DFT results

formula; symmetry; case; functional; remark; highest phonon wavenumber at q = 0 (without LO–TO splitting) [cm-1]; experiment
tetragonal Al2Ni; I4/mmm; biaxially strained by +1% in the (001) plane, cell otherwise fixed; PBEsol; without LO-TO splitting; 445; -
cubic cerium hexaboride (CeB6); Pm-3m; uniaxially strained by +0.5% along [111]; SevenNet-l3i5 (machine-learned potential); without LO-TO splitting; 1362; unstrained CeB6 (Pm-3m): highest zone-centre phonon 1271 cm⁻¹ (single crystal, 300 K, Raman scattering)
tetragonal SnFCl; P4/nmm; in the PbFCl lattice; SevenNet-l3i5 (machine-learned potential); without LO-TO splitting; 225; -
Ge5Si; P-3m1; -3% biaxial strain in the (0001) plane; PET-OMAD-S (machine-learned potential); without LO-TO splitting; 406; -
α-Sn; Fd-3m; +0.8% uniaxial strain along [001]; PBE+D3(BJ); without LO-TO splitting; 180; Sn (diamond cubic (alpha-Sn), Fd-3m): highest zone-centre phonon 198 cm⁻¹ (film, 300 K, Raman spectroscopy)
BaSrPbSnO6; P3m1; -; PBE; without LO-TO splitting; 574; -
cubic WInO3; Pm-3m; uniaxially strained by -0.75% along [001]; PET-OMat-S (machine-learned potential); without LO-TO splitting; 523; -
trigonal AlInScN3; P-3m1; -; PBE; without LO-TO splitting; 675; -
ReSeO6; P6/mmm; -; PET-OMAD-S (machine-learned potential); without LO-TO splitting; 990; -
trigonal EuGeN2; P3m1; -; PET-OMat-S (machine-learned potential); without LO-TO splitting; 694; -
rhombohedral ordered In0.5Ga0.5N; R3m; -; WC; without LO-TO splitting; 634; -
tetragonal platinous sulfide; -; -2% biaxial strain parallel to (001); PBEsol; without LO-TO splitting; 479; -
tetragonal Ti2FeKO6; P4/mmm; -; PET-OMat-S (machine-learned potential); without LO-TO splitting; 690; -
1T-TiS2; P-3m1; -; LDA; without LO-TO splitting; 393; -
B20 cobalt monogermanide; P213; -; RPBE; without LO-TO splitting; 278; -
2H-tungsten(IV) selenide; -; -; PET-OMAD-S+D3(BJ) (machine-learned potential); without LO-TO splitting; 313; highest zone-centre phonon 310 cm⁻¹ (resonant Raman scattering)